{"formula": "ScGe₂SbSe₅", "sg": "P3m1", "xc": "PBE0", "theoretical band gap [eV]": 1.54}
{"formula": "ZnHgCdSe₃", "sg": "C222₁", "xc": "r2SCAN", "theoretical band gap [eV]": 0.61}
{"formula": "Ti₄SeS₇", "case": "ultrathin sheet", "xc": "HSEsol", "remark": "doubtful: the cells may differ in a second way, such as a distortion that only some of them made, so their differences needn't come from the stated change", "theoretical band gap [eV]": 0.28}
{"formula": "thallium chloride", "sg": "Fm-3m", "case": "+0.75% shear deformation between [110] and [001]", "xc": "GLLB-SC", "theoretical band gap [eV]": 4.62, "experimental value": "unstrained TlCl (Pm-3m): band gap = 3.2 eV (single crystal, luminescence excitation spectra)"}
{"formula": "Pb₅STe₄", "sg": "I4/mmm", "case": "(001)-plane biaxial strain: +2%, cell clamped out of plane", "xc": "r2SCAN", "theoretical band gap [eV]": 0.70}
{"formula": "Ag3Au3Sn2", "sg": "R-3m", "case": "on the lattice of Ag3Cu3Sn2", "xc": "PBEsol", "theoretical band gap [eV]": 0.00}
{"formula": "Mo₃WTe₈", "sg": "Pmm2", "case": "+4.5% shear deformation between [010] and [001]", "xc": "HSE06@PBE", "theoretical band gap [eV]": 1.12}
{"formula": "HfP2S6", "sg": "Fdd2", "case": "+0.5% biaxial strain in the (001) plane", "xc": "HSE06@PBE", "theoretical band gap [eV]": 3.44}
{"formula": "GaTlSSe", "case": "ultrathin sheet", "xc": "PBE+SOC", "theoretical band gap [eV]": 1.42}
{"formula": "Sn₄HgS₂Te₃", "sg": "I4mm", "case": "pressure: 1 GPa", "xc": "HSE06", "theoretical band gap [eV]": 0.00}
{"formula": "SnVHf₂Se₈", "sg": "P-3m1", "xc": "vdW-DF-cx", "theoretical band gap [eV]": 0.00}
{"formula": "SnBaO₂Cl₂", "sg": "P4mm", "xc": "PBEsol", "theoretical band gap [eV]": 0.00}
{"formula": "GeSe2", "sg": "I-42d", "case": "+4.5% uniaxial strain along [001], other dimensions held", "xc": "HSE06", "theoretical band gap [eV]": 2.54, "experimental value": "unstrained GeSe2 (amorphous): optical gap = 2.24 eV (298 K, approximate)"}
{"formula": "ZrGeSi2O8", "sg": "P3m1", "case": "on the lattice of TiGeSi2O8", "xc": "HSE06", "theoretical band gap [eV]": 5.97}
{"formula": "FeB-type titanium monosilicide", "xc": "PBEsol+SOC", "theoretical band gap [eV]": 0.00, "experimental value": "band gap = 0 eV (metallic, no gap)"}
{"formula": "CaAl2HfO6", "sg": "I-42m", "case": "on the lattice of PbAl2HfO6", "xc": "WC", "theoretical band gap [eV]": 3.01}
{"formula": "B2 cesium iodide", "xc": "HSE06", "theoretical band gap [eV]": 4.67, "experimental value": "band gap = 6.2 eV"}
{"formula": "NbWO₄", "sg": "Cmmm", "case": "pressure: 10 GPa", "xc": "TPSS", "theoretical band gap [eV]": 0.00}
{"formula": "GaAlCu₂S₄", "sg": "I-4", "case": "(001)-plane biaxial strain: -3%", "xc": "PBE0", "theoretical band gap [eV]": 3.21}
{"formula": "B2 ZnLa", "xc": "MS2", "theoretical band gap [eV]": 0.00, "experimental value": "band gap = 0 eV (B2, a metal, no gap)"}
{"formula": "GaTiLa₂O₆", "sg": "P4/mmm", "case": "pressure: 20 GPa", "xc": "r²SCAN+D3(BJ)-ATM", "theoretical band gap [eV]": 0.00}
{"formula": "SnGe2Se3", "sg": "Immm", "xc": "MS2", "theoretical band gap [eV]": 0.00}
{"formula": "Ti₂PbSrO₆", "sg": "I4mm", "case": "cell parameters taken from BaSrTi₂O₆", "xc": "PBEsol0", "theoretical band gap [eV]": 4.17, "experimental value": "Pb0.5Sr0.5TiO3 (alloy): optical gap = 3.55 eV (film)"}
{"formula": "SiGe", "sg": "P-6m2", "case": "+1.6% uniaxial strain along [11-20]", "xc": "revPBE", "theoretical band gap [eV]": 0.00, "experimental value": "Si0.5Ge0.5 (alloy, amorphous): optical gap = 1.43 eV (film, hydrogenated a-Si,Ge:H, about 50 at.% Ge, magnetron sputtered, Tauc plot)"}